Calculated properties

ZrPt₇ in Fm3̄m, cubic, +3% uniaxial strain along [111], other dimensions held
functional: v2-sregTM
near-Fermi-level density of states (DOS, window half-width ≈ 0.2 eV): 1.007 states/eV per atom

NpRh2Ge2 in I4/mmm, +1.5% biaxial strain in the (110) plane, other dimensions held
functional: GGA-PBEsol
near-Fermi-level density of states (DOS, window half-width ≈ 0.2 eV): 1.833 states/eV per atom
spin polarization near the Fermi level: 75.28 %
maximum site-projected spin moment: 3.684 Bohr magnetons
strain-induced change in total energy: 8.061 meV atom⁻¹
avg. in-plane stress (+ = tension): 4.967 GPa

MnFe₃PtNi in Pmm2, orthorhombic
functional: DFT-LDA
remark: doubtful
near-Fermi-level density of states (DOS, window half-width ≈ 0.2 eV): 1.224 states/eV per atom
spin polarization near the Fermi level: -13.08 %
maximum site-projected spin moment: 2.305 Bohr magnetons
magnetocrystalline anisotropy energy (positive for an easy axis): 0.209 meV atom⁻¹
E_MCA/V (easy axis positive): 3.030 MJ/m³
orbital moment m_orb of the most strongly magnetic element: 0.051 Bohr magnetons

Heusler TaCo₂Al, +0.5% biaxial strain in the (001) plane
functional: PBEsol+SOC
near-Fermi-level density of states (DOS, window half-width ≈ 0.2 eV): 0.472 states/eV per atom
maximum site-projected spin moment: 0.965 Bohr magnetons
maximum absolute local orbital moment: 0.055 Bohr magnetons
measured: unstrained TaCo2Al (Fm-3m): ordered moment 0.75 μB (for Co)

Ru₄IrNi in P3m1, trigonal
functional: HSE
near-Fermi-level density of states (DOS, window half-width ≈ 0.2 eV): 0.655 states/eV per atom

WPt₂Co in Cmcm, orthorhombic, at 2 GPa
functional: r2SCAN+rVV10
near-Fermi-level density of states (DOS, window half-width ≈ 0.2 eV): 0.829 states/eV per atom
spin polarization near the Fermi level: -10.31 %
maximum site-projected spin moment: 1.794 Bohr magnetons

CrSn₂ in P6₂22, hexagonal, -1.5% biaxial strain in the (0001) plane
functional: v2-sregTM
near-Fermi-level density of states (DOS, window half-width ≈ 0.2 eV): 0.612 states/eV per atom
spin polarization near the Fermi level: 1.77 %
maximum site-projected spin moment: 2.805 Bohr magnetons

Mg2HfSbO6 in R3
functional: r²SCAN
remark: doubtful: the average over energy may be far from the value at the Fermi level itself, and can even change the other way
near-Fermi-level density of states (DOS, window half-width ≈ 0.2 eV): 0.427 states/eV per atom

Bi3S4 in R-3m, +0.8% biaxial strain in the (0001) plane
functional: HSE06+D3(BJ)
near-Fermi-level density of states (DOS, window half-width ≈ 0.2 eV): 0.298 states/eV per atom
strain-induced change in total energy: 1.131 meV atom⁻¹
avg. in-plane stress (+ = tension): 0.817 GPa

Ni₃In in I4/mmm, tetragonal
functional: HSE
near-Fermi-level density of states (DOS, window half-width ≈ 0.2 eV): 0.487 states/eV per atom
Fermi-surface average of vF: 4.802 10⁵ m/s

TiNbV2N4 in P4/mmm, -1% biaxial strain in the (110) plane
functional: GGA-PBEsol
near-Fermi-level density of states (DOS, window half-width ≈ 0.2 eV): 0.685 states/eV per atom
strain-induced change in total energy: 4.421 meV atom⁻¹
avg. in-plane stress (+ = tension): -7.932 GPa

SmScP₂ in R3̄m, rhombohedral
functional: GGA-PBEsol
near-Fermi-level density of states (DOS, window half-width ≈ 0.2 eV): 2.365 states/eV per atom
Fermi-surface average of vF: 0.733 10⁵ m/s
spin polarization near the Fermi level: 92.54 %
maximum site-projected spin moment: 5.194 Bohr magnetons

UPtSn in P6̄2m, hexagonal, +1.5% uniaxial strain along [1-100]
functional: AM05+SOC
near-Fermi-level density of states (DOS, window half-width ≈ 0.2 eV): 2.199 states/eV per atom
maximum site-projected spin moment: 1.881 Bohr magnetons
maximum absolute local orbital moment: 2.685 Bohr magnetons

Zr3S3Se2Te in P3m1, +0.8% biaxial strain in the (0001) plane
functional: vdW-DF-C09
near-Fermi-level density of states (DOS, window half-width ≈ 0.2 eV): 0.211 states/eV per atom

Co₇Au₂ in P3̄1m, trigonal
functional: HSE12s
near-Fermi-level density of states (DOS, window half-width ≈ 0.2 eV): 0.185 states/eV per atom
spin polarization near the Fermi level: -1.88 %
maximum site-projected spin moment: 2.377 Bohr magnetons

Nb₂W₂CN₂ in Imm2, orthorhombic
functional: HSE
near-Fermi-level density of states (DOS, window half-width ≈ 0.2 eV): 0.258 states/eV per atom

Ta₃W₄ in I4/mmm, tetragonal
functional: mBEEF
near-Fermi-level density of states (DOS, window half-width ≈ 0.2 eV): 0.574 states/eV per atom

Hf₂Ti₂IrCu in P4/mmm, tetragonal, -2.4% biaxial strain in the (001) plane
functional: r2SCAN+SOC
near-Fermi-level density of states (DOS, window half-width ≈ 0.2 eV): 0.432 states/eV per atom
strain-induced change in total energy: 13.67 meV atom⁻¹
avg. in-plane stress (+ = tension): -5.517 GPa

In6Ga2N in Fm-3m
functional: mTASK
remark: doubtful
near-Fermi-level density of states (DOS, window half-width ≈ 0.2 eV): 0.238 states/eV per atom

TaNbRe4Mo2 in P-4m2
functional: r²SCAN
near-Fermi-level density of states (DOS, window half-width ≈ 0.2 eV): 0.777 states/eV per atom

Cd₆Cu in R3̄, rhombohedral
functional: DFT-LDA
near-Fermi-level density of states (DOS, window half-width ≈ 0.2 eV): 0.295 states/eV per atom

WMn₂B₄ in Immm, orthorhombic, +3% biaxial strain in the (010) plane
functional: MS-PBEl
near-Fermi-level density of states (DOS, window half-width ≈ 0.2 eV): 0.311 states/eV per atom
spin polarization near the Fermi level: -28.21 %
maximum site-projected spin moment: 2.060 Bohr magnetons

1T-VSe₂, at 0.5 GPa
functional: AM05+SOC
near-Fermi-level density of states (DOS, window half-width ≈ 0.2 eV): 0.601 states/eV per atom
maximum site-projected spin moment: 0.691 Bohr magnetons
maximum absolute local orbital moment: 0.008 Bohr magnetons

Ni2Co5Cu in Cmmm, on the lattice of Pt2Co5Cu
functional: MS-B86bl
near-Fermi-level density of states (DOS, window half-width ≈ 0.2 eV): 0.921 states/eV per atom
spin polarization near the Fermi level: -67.69 %
maximum site-projected spin moment: 1.891 Bohr magnetons

Hf₃TiTe₈, two-dimensional crystal
functional: r²SCAN
near-Fermi-level density of states (DOS, window half-width ≈ 0.2 eV): 0.263 states/eV per atom

Cu₇Au₂ in P3̄1m, trigonal
functional: vdW-DF-cx
near-Fermi-level density of states (DOS, window half-width ≈ 0.2 eV): 0.266 states/eV per atom

HfSe in P6₃/mmc, hexagonal
functional: r2SCAN+SOC
near-Fermi-level density of states (DOS, window half-width ≈ 0.2 eV): 0.274 states/eV per atom

inverse Heusler Mn₂CoGe, -2.25% biaxial strain in the (001) plane, other dimensions held
functional: r2SCAN-L
remark: doubtful
near-Fermi-level density of states (DOS, window half-width ≈ 0.2 eV): 0.694 states/eV per atom
Fermi-surface average of vF: 1.502 10⁵ m/s
spin polarization near the Fermi level: 99.62 %
maximum site-projected spin moment: 2.845 Bohr magnetons
strain-induced change in total energy: 17.55 meV atom⁻¹
avg. in-plane stress (+ = tension): -8.964 GPa

Al₂B₃N₃Sb₂ in R3m, rhombohedral
functional: r2SCAN+rVV10
near-Fermi-level density of states (DOS, window half-width ≈ 0.2 eV): 0.207 states/eV per atom

Ta₃Al in P4/mmm, tetragonal
functional: r²SCAN
near-Fermi-level density of states (DOS, window half-width ≈ 0.2 eV): 0.614 states/eV per atom
polycrystalline shear modulus in the Voigt-Reuss-Hill approximation: 75.14 GPa
polycrystalline Young's modulus (Hill): 198.7 GPa
elastic stiffness coefficient c11: 251.0 GPa
elastic stiffness coefficient c12: 181.9 GPa
elastic stiffness coefficient c13: 126.9 GPa

TaCoRuAl₅ in Pmm2, orthorhombic
functional: r²SCAN
near-Fermi-level density of states (DOS, window half-width ≈ 0.2 eV): 0.252 states/eV per atom
polycrystalline shear modulus in the Voigt-Reuss-Hill approximation: 58.58 GPa
polycrystalline Young's modulus (Hill): 156.8 GPa
Voigt-Reuss-Hill Poisson ratio ν_VRH: 0.338
polycrystalline longitudinal sound velocity: 5.860 km s⁻¹
vt (polycrystal): 2.899 km s⁻¹

beta-Nb₂C, +1.12% shear strain between [11-20] and [1-100]
functional: r²SCAN
near-Fermi-level density of states (DOS, window half-width ≈ 0.2 eV): 0.401 states/eV per atom
strain-induced change in total energy: 0.679 meV atom⁻¹
tangential stress: 1.359 GPa